According to DFT-HSE06, the (100) surface plane of Ag1 In8 (#139) (4.9 Å thick film) (remark: doubtful: it includes the strain energy of another functional's geometry) has a specific surface energy of 0.49 J m⁻².
At the DFT-PBEsol level, a neutral Mg monovacancy (next to 12 Mg) in Al1 Mg7 (#139) (supercell size: 40 atoms) shows an average DOS within approximately ±0.4 eV of the Fermi level of 0.456 states/eV per atom.
At the SCAN level, Ba1 Bi1 Li1 S1 Se2 (#63) (remark: doubtful: it includes the strain energy of another functional's geometry) shows an E_form of -1.34 eV atom⁻¹.
At the DFT-HSE06 level, Cd5 S1 Se2 Te2 (#44) shows a V/N of 30.6 Å3/atom.
According to DFT (LDA), the (10-10) surface plane of β-SrCN2 (6.8 Å thick film) has an electron affinity (EA) of 3.46 eV.
At the HSE03 level, a 2D sheet of F8 Mg1 O2 V2 shows a valence band maximum below the vacuum level of 11.02 eV.
At the r2SCAN+D3(BJ) level, Ag1 As2 Au1 O4 (#6) shows a crystallographic density D_x of 7.116 g/cc, an average distance from each atom to its closest neighbor of 1.834 Å, a unit cell dimension a of 5.482 Å, a b lattice parameter of 2.922 Å, a unit cell dimension c of 15.21 Å and a cell angle beta (conventional cell) of 96.43 °.
According to MACE-MPA-0 (machine-learned potential), K1 Mn1 Sb1 (#129) (remark: not the ground state) has a V/N of 30.4 Å3/atom. When it is measured, the volume is 29.00 Å³/atom (diffraction).
According to r2SCAN+rVV10, Pb replacing Mg in double perovskite MgLa2GeO6 (1 in every 4 substituted) has a calculated maximum gap around the Fermi energy of 2.814 eV and a calculated ε(lowest unoccupied) − ε(highest occupied) of 2.814 eV.
At the MACE-MPA-0 (machine-learned potential) level, Al3 Ni3 Ru2 Si2 (#38) shows a V/N of 12.2 Å3/atom.
According to AM05, Ge replacing Nb in Au2 Nb1 (#191) (1 in every 9 substituted) has an average DOS within approximately ±0.4 eV of the Fermi level of 0.468 states/eV per atom.
At the PET-OMat-S (machine-learned potential) level, Al1 N4 Nb1 W2 (#156) shows a V/N of 11.9 Å3/atom.
At the DFT-r2SCAN level, neutral interstitial B in Al1 Co1 Ni1 Ru1 (#119) (32 atoms per supercell, pure elements as reference) shows a defect formation energy of 0.29 eV.
According to BEEF-vdW, Hf4 Nb1 Zn5 (#123) (remark: doubtful) has an average DOS within approximately ±0.2 eV of the Fermi level of 0.522 states/eV per atom.
According to DFT-HSE06, the (100) surface plane of Be2 Ca1 N2 (#140) (11.1 Å thick film) has an electron affinity (EA) of 2.58 eV.
According to DFT-HSE06, Se replacing In in wolframite InNbO4 (1 in every 4 substituted) (remark: doubtful: the result may have an error that comes from the set-up or the analysis) has a largest on-site spin moment of 0.250 μ_B.
According to PET-MAD-S 1.6 (machine-learned potential), Al1 Nb2 Ta3 (#166) has an E_form of 0.03 eV atom⁻¹.
At the DFT-r2SCAN level, the (100) surface of RbCuO2 (Cmcm) (12.1 Å film) shows an electron affinity (EA) of 3.05 eV.
At the rMS-RPBEl level, TaW5Mo6 (Immm) shows an average DOS within approximately ±0.4 eV of the Fermi level of 0.476 states/eV per atom.
At the PBEsol+D3(BJ) level, Al2 As1 B1 P2 (#156) shows a calculated E_g^dir of 1.258 eV.
At the DFT-r2SCAN level, Cl replacing Se (3-fold site) in gamma-Sr2GeSe4 (1 in every 16 substituted) shows a calculated maximum gap around the Fermi energy of 0.816 eV and a calculated ε(lowest unoccupied) − ε(highest occupied) of 0.816 eV. Experimentally, undoped Sr2GeSe4 (Ama2) has a band gap of 2.0 eV (optical).
According to MACE-MPA-0 (machine-learned potential), In1 Sn1 Sr2 (#11) (remark: without LO-TO splitting) has a highest optical phonon frequency at Γ of 122 cm-1.
According to DFT-HSE06, a 2D sheet of Hf3 Pt1 S8 has an electron affinity (EA) of 4.76 eV.
At the DFT-PBEsol level, the (100) surface of YSc2N3 (Pmmn) (6.5 Å film) shows a calculated E_g of 0.84 eV.
According to DFT-r2SCAN, a neutral Si monovacancy (site 3 of 8) in C1 Ge1 Si2 (#6) (supercell size: 32 atoms) has an average outward relaxation of the first-neighbor shell around the defect of 0.072 Å and a max. displacement of host atoms of 1.978 Å.
At the v2-sregTM level, the (100) surface plane of Ge1 In2 Pd5 (#55) (14.0 Å thick film) shows an electron work function of 4.42 eV.
At the DFT-HSE06 level, Ta replacing Nb in foordite (SnNb2O6) (1 in every 8 substituted) shows a calculated maximum gap around the Fermi energy of 2.689 eV and a calculated ε(lowest unoccupied) − ε(highest occupied) of 2.689 eV. Experimentally, undoped SnNb2O6 (C2/c) has an optical gap of 2.33 eV (roughly, with about 2.45 eV in most powders from a flux, at an unstated temperature, by diffuse reflectance).
At the DFT-PBEsol level, Li replacing Si in zinc blende SiC (1 in every 27 substituted) (remark: doubtful) shows a largest on-site spin moment of 0.022 μ_B.
According to DFT-PBEsol, the (010) surface of ScZrZn2 (Cmcm) (4.7 Å film) has a calculated E_g of 0.00 eV.
At the mBEEF level, the (100) surface of Sr3AsSb (Pmmn) (4.7 Å film) (remark: doubtful: it includes the strain energy of another functional's geometry) shows a specific surface energy of 0.63 J m⁻².
According to DFT-PBEsol, the (010) surface plane of Au1 Co1 K2 O4 (#38) (4.4 Å thick film) has a specific surface energy of 0.18 J m⁻².
According to MS0, the (001) surface of Ti4Pd4Zn (I4/mmm) (7.6 Å film) (remark: doubtful: it includes the strain energy of another functional's geometry) has a specific surface energy of 1.95 J m⁻².